First-principles data

Task: estimate the CHGNet 0.3.0 (machine-learned potential) result for SiGe [P-6m2] (+1.6% biaxial strain in the (10-10) plane).
Answer: volume 22.4 Å³/atom

Task: estimate the DFT (PBEsol) result for Cd$_{3}$SSe$_{2}$ [#164] (remark: doubtful).
Answer: density of states within about 0.2 eV of the Fermi level 0.157 states/eV per atom

Q: What does DFT (r2SCAN) give for GaAl5P3As3 [P3m1]?
A: The volume is 21.7 Å³/atom.

Task: estimate the DFT (LDA) result for GaVTe4 [P-6m2] (remark: doubtful: it includes the strain energy of another functional's geometry).
Answer: formation energy -0.07 eV/atom

Task: estimate the DFT (PBE) result for PdCoSi$_{4}$ [#123] ((001) plane strained biaxially by +2.25%).
Answer: volume 14.7 Å³/atom

Q: What does revPBE give for Ni$_{3}$AuIn$_{2}$ [#164]?
A: The density of states within about 0.2 eV of the Fermi level is 0.562 states/eV per atom.

Q: What does rev-vdW-DF2 give for MgGeO2 [P4/nmm]?
A: The mean electron effective mass is 0.48 m_e.

Task: estimate the HSE06@PBE result for MgZnO$_{2}$ [#166] ((0001) plane strained biaxially by -1.5%).
Answer: calculated smallest direct gap 4.959 eV
In the lab, MgZnO2 (alloy, P63mc) shows a band gap of 4.5 eV (film).

Task: estimate the DFT (LDA) result for ThSb$_{2}$ [#129] ((110) plane strained biaxially by +1.5%).
Answer: density of states within about 0.2 eV of the Fermi level 0.397 states/eV per atom

Q: What does PET-OMat-S (machine-learned potential) give for NbP [#109]?
A: The volume is 16.2 Å³/atom.

Task: estimate the DFT (PBEsol) result for PdCoOSe [#160].
Answer: volume 13.8 Å³/atom

Q: What does DFT (PBEsol) give for FeB-type MnB [Pnma] (+1.5% biaxial strain in the (001) plane)?
A: The longest distance from Mn to its first shell of neighbours is 2.185 Å and the strain normal to the (001) plane is -0.848 %.

Task: estimate the SevenNet-0 (machine-learned potential) result for MgZnB$_{4}$C$_{4}$ [#10].
Answer: formation energy -0.08 eV/atom

Q: What does PBE+D3(BJ) give for AlB$_{5}$N$_{5}$P [#156]?
A: The density of states within about 0.4 eV of the Fermi level is 0.166 states/eV per atom.

Q: What does GLLB-SC give for Pb3ZrHf2O9 [P4/mmm] (at 5 GPa)?
A: The calculated band gap is 4.60 eV.

Q: What does PBE+D3(BJ) give for W4S7Se [P3m1] (+2.4% uniaxial strain along [1-100])?
A: The calculated smallest direct gap is 1.251 eV.

Q: What does DFT (PBE) give for wurtzite ZnS (-1.5% biaxial (0001) strain at constant perpendicular cell length)?
A: The calculated band gap is 2.16 eV.
Experimentally, unstrained ZnS (2H, P63mc) has a band gap of 3.91 eV (2 K, gap at Gamma).

Q: What does MACE-MPA-0 (machine-learned potential) give for Ru$_{5}$GeSi$_{2}$ [#10] ((100) plane strained biaxially by -1%)?
A: The energy relative to the unstrained cell is 3.207 meV/atom and the mean in-plane stress, positive in tension is -3.863 GPa.

Task: estimate the GLLB-SC result for CdZnSi$_{2}$O$_{6}$ [#146] (+4.5% biaxial (0001) strain at constant perpendicular cell length).
Answer: calculated smallest direct gap 4.832 eV

Q: What does DFT (PBEsol) give for Ni2AuSn [Fm-3m]?
A: The bulk modulus is 173 GPa.

Task: estimate the DFT (r2SCAN) result for wurtzite GaAs.
Answer: calculated band gap 0.97 eV
Experiment gives GaAs (zincblende, F-43m) a band gap of 1.43 eV.

Task: estimate the DFT (PBE) result for BaFe$_{2}$S$_{3}$ [#63] (remark: doubtful: it includes the strain energy of another functional's geometry).
Answer: formation energy -0.96 eV/atom

Task: estimate the PET-MAD-S 1.6 (machine-learned potential) result for TaNbN$_{2}$ [#59] (pressurized to 10 GPa).
Answer: volume 10.3 Å³/atom

Q: What does PBE+D3(BJ) give for CdZnSSe [#156]?
A: The calculated band gap is 0.63 eV.
In the lab, Cd0.5Zn0.5S0.5Se0.5 (wurtzite, P63mc) shows a band gap of 2.45 eV (film, 300 K, optical transmission).